Simulation summary

| Crystal | Symmetry | Case | Functional | Remark | Result | measured |
|---|---|---|---|---|---|---|
| wurtzite ClLi | - | - | GGA-PBEsol | - | lowest Γ-point phonon frequency excluding acoustic modes (imaginary reported as negative) 72.40 cm-1; average electronic part of the relative permittivity 2.540 | ClLi (Fm-3m): electronic permittivity = 2.78 |
| HgS5Zn4 | I-4m2 | - | GGA-PBE | - | effective mass of electrons 0.14 m0 | - |
| Fe2LuPb2 | I4/mmm | - | GGA-PBE | - | total magnetic moment per atom 1.0 μB/atom | - |
| WMoTe4 | P-6m2 | +3% biaxial strain in the (0001) plane | rev-vdW-DF2 | - | direction-averaged in-plane stress σ_ip (positive for tension) 4.118 GPa | - |
| HfPtSe4 | P2/m | - | optB88-vdW | doubtful: the gap is so narrow that the bands may be crossed or inverted | theoretical VBM–CBM gap 0.1 eV | - |
| S4SnTa | - | 2D slab | GGA-PBEsol | - | heat of formation -0.7 eV/atom | - |
| MgN2Sn | P3m1 | - | DFT-LDA | doubtful | lowest Γ-point phonon frequency excluding acoustic modes (imaginary reported as negative) 134.1 cm-1 | - |
| cubic BiLi3 | Fm-3m | -2.25% uniaxial strain along [111] | GGA-PBEsol | - | theoretical smallest valence-to-conduction band gap at the same k-point 1.116 eV | - |
| wurtzite SeZn | - | +3% biaxial strain in the (0001) plane | GGA-PBEsol | doubtful | static relative permittivity 11 | unstrained SeZn (zincblende, F-43m): static permittivity = 9.2 |
| AlInGa2P3As | Imm2 | - | rSCAN | - | theoretical VBM–CBM gap 1.2 eV | - |
| cubic O3Y2 | Ia-3 | - | GGA-PBEsol | - | theoretical smallest valence-to-conduction band gap at the same k-point 4.010 eV | band gap = 5.6 eV (cubic) |
| Ga3AlAs4 | P3m1 | - | GGA-PBEsol | without LO-TO splitting | highest phonon wavenumber at q = 0 (without LO–TO splitting) 364 cm-1 | - |